formula  symmetry  system  theory  calculated Eg [eV]  experimental value
SnGeSeTe  No. 160  sheared by +2.25% between the [0001] and [1-100] axes  HSE06@PBE  0.58  -
ZrAl2SrO6  No. 155  -  HSE06@PBE  5.47  -
Al4Te2SeS  No. 156  -2% [1-100] uniaxial strain  LDA  0.56  -
InAuBr4  No. 12  -  GW (G0W0@PBE)  1.62  -
CdPTe3  No. 148  sheared by +1.8% between the [1-100] and [11-20] axes  rev-vdW-DF2  0.36  -
MoWTaP3  No. 38  +1.2% [100] uniaxial strain  PBEsol  0.00  -
SnGeSi10  Cm  +2.25% shear strain between [001] and [010]  mBJ  0.78  -
TiSn3S4Te4  C2/m  +1.8% shear strain between [100] and [010]  LAK  0.00  -
InBGaAl2N5  No. 160  -  r²SCAN  1.47  -
galena (PbS)  Fm-3m  -  HSE06  0.78  band gap 0.42 eV (NaCl type)
Mg2STe  No. 123  -  GW (G0W0@PBE)  1.93  -
InScB2O6  No. 148  +1.2% [1-100] uniaxial strain  PBEsol  4.02  -
ZrI4  No. 215  +2% biaxial strain parallel to (001)  mBJ  2.76  -
Al4S3Se3  No. 10  -1.5% [100] uniaxial strain  HSE06@PBE  1.28  -
Al2Ga4InScN8  No. 119  -  PBE  1.69  -
Ga3AlN4  Cm  +2% biaxial strain in the (001) plane  PBE  1.93  Ga3AlN4 (alloy, P63mc): band gap 3.95 eV (film, 106 nm, 300 K, spectroscopic ellipsometry)
MoW3Ta2N6  No. 38  +4.5% [010] uniaxial strain  PBE  0.00  -
WSeTe  No. 186  -2.25% biaxial strain parallel to (0001)  GW (G0W0@PBE)  1.05  -
CaTiO3  Amm2  -  PBE  2.31  CaTiO3 (Pnma): band gap 3.24 eV (powder, diffuse reflectance)
Rh3V  No. 221  +0.8% [001] uniaxial strain  PBE  0.00  -
Li8HfO6  R-3  -1% biaxial strain in the (0001) plane  HSE06@PBE  7.27  -
CSiO4  No. 164  -  PBE0  4.14  -
WS2  No. 194  at 1 GPa  HSE06  1.28  WS2 (layered van der Waals crystal, P63/mmc): band gap 1.4 eV (300 K, ionic liquid-gated ambipolar transistor transfer curves)
B2 PdAl  Pm-3m  -  PBE  0.00  -
In2Ca3As4  No. 58  +3% biaxial strain in (010), no Poisson relaxation  HSEsol  0.59  -
SnGeO4  No. 47  -  PBE  0.41  -
ZrSnSr2O6  No. 123  at 9 GPa  PBE  4.36  -
ScAlN2  No. 156  -  B3LYP  2.10  -
Ni5Se8  No. 12  -  r2SCAN+rVV10  0.00  -
Ni3GeSi  No. 63  -  PBE  0.00  -
NiSrBaO3  No. 44  -  PBEsol  0.00  -
Ga2In4As3Sb3  No. 5  -  RPBE  0.00  -